First-principles data

compound  symmetry  system  experimental value  theory  remark  result
MgZn2O3  Imm2  -  -  PBE  doubtful  orientationally averaged effective hole mass (harmonic average) 0.662 m_0
ordered SnSe0.5Te0.5  Cm, no. 8  uniaxially strained by +0.75% along [001]  -  MACE-MPA-0 (machine-learned potential)  -  E_strained − E_unstrained 0.184 meV/atom; uniaxial stress (tension positive) 0.250 GPa
Sn2GeTe3  P-3m1, no. 164  -  -  PBE  -  cell parameter a 4.421 Å; c 10.88 Å; mass per unit volume 6.246 g/cm^3; average nearest-neighbor distance 3.108 Å
VPtSSe3  P3m1, no. 156  +1.6% biaxial strain in (0001), no Poisson relaxation  -  LDA  -  magnetization M 0.2 μB per atom
In2AlGaSe2Te2  -  sheet  -  PBEsol  -  orientationally averaged effective hole mass (harmonic average) 0.227 m_0
ZnO  F-43m  -  band gap 3.27 eV (zinc blende)  HSE06@PBE  -  calculated band-gap energy 2.4 eV
anatase-type zirconium dioxide  -  -  ZrO2 (phase not stated): static permittivity 25 (gate dielectric)  PBE  -  ε(0) 17
ScBi2FeO6  R3, no. 146  +2% equibiaxial strain in (0001)  -  PBE+U  -  magnetization M 0.5 μB per atom
Hf2Ru5N7  C2/m, no. 12  -  -  PET-OMAD-S (machine-learned potential)  -  enthalpy of formation -0.2 eV atom⁻¹
rock-salt barium selenide  Fm-3m, no. 225  -  volume 35.94 Å³/atom (diffraction)  PET-MAD-S 1.6+D3(BJ) (machine-learned potential)  -  volume per atom 36 Å3/atom
CdGa2S2Se2  C2, no. 5  -  -  PBEsol  -  average distance from the Cd site to its 4 nearest neighbors 2.582 Å
Co2Ag2AlBi  P3m1, no. 156  -  -  SevenNet-l3i5 (machine-learned potential)  -  single-crystal elastic constant C44 6.47 GPa
Hf3ZrN4  Cmmm  +0.75% biaxial strain in the (001) plane  -  PBE  -  density of states within about 0.2 eV of the Fermi energy 0.297 states/eV per atom
KInTe2  I4/mcm, no. 140  -  -  PBE  without LO-TO splitting  highest-frequency Γ mode without LO–TO splitting 178 cm⁻¹
Pb3GeSSe2Te  -  sheet  -  PBE+rVV10L  doubtful  ionization energy 4.6 eV
VSe2  -  sheet, +2.4% biaxial strain in its plane  -  PBEsol  not the ground state; without LO-TO splitting  highest-frequency Γ mode without LO–TO splitting 347 cm⁻¹